First-principles data

crystal & space group & case & functional & result & experiment \\
\hline
Fe$_5$Co$_2$Ni & R3m & Fe-site Ag (AgFe) (site 2 of 5), 1 in 20 & DFT-PBEsol & density of states within about 0.4 eV of the Fermi energy 0.983 states/eV per atom; spin polarisation in the vicinity of the Fermi level -47.82 %; total spin magnetic moment of the cell 65.46 μ_B; largest local magnetic moment (spin contribution) 2.679 μ_B & - \\
CaRuPtSi$_2$ & I-4m2 & Si-site Al (AlSi), 1 in 10 & DFT-r2SCAN & density of states within about 0.4 eV of the Fermi energy 0.338 states/eV per atom & - \\
CoPd & P-6m2 & - & DFT (LDA) & density of states within about 0.4 eV of the Fermi energy 1.133 states/eV per atom; spin polarisation in the vicinity of the Fermi level -70.98 %; largest local magnetic moment (spin contribution) 1.863 μ_B; E$_{MCA}$ (positive: easy axis, negative: easy plane) 0.145 meV per atom; K$_u$ 1.827 MJ/m³; orbital contribution to the magnetic moment of the most magnetic element 0.107 μ_B & Co0.5Pd0.5 (alloy, Fm-3m): ordered moment 1.97 μB (for Co, magnetic diffuse neutron scattering) \\
TaWMo$_5$ & I4mm & neutral W vacancy (VW), 35-atom cell & DFT-PBEsol & density of states within about 0.4 eV of the Fermi energy 0.609 states/eV per atom & - \\
CsCl-type rhodium aluminide & - & Rh-site Co (CoRh), 1 in 16 & DFT (LDA) & density of states within about 0.4 eV of the Fermi energy 0.353 states/eV per atom & - \\
YAgIn$_5$ & P4/mmm & In-site Zn (ZnIn) (12-fold site), 1 in 20 & DFT-HSE06 & density of states within about 0.4 eV of the Fermi energy 0.356 states/eV per atom & - \\
rock salt indium monoselenide & Fm-3m & In-site Ru (RuIn), 1 in 16 & DFT-HSE06 & density of states within about 0.4 eV of the Fermi energy 0.339 states/eV per atom & - \\
W$_3$VSe$_5$Te$_3$ & Pm & - & r2SCAN-L & density of states within about 0.4 eV of the Fermi energy 0.405 states/eV per atom & - \\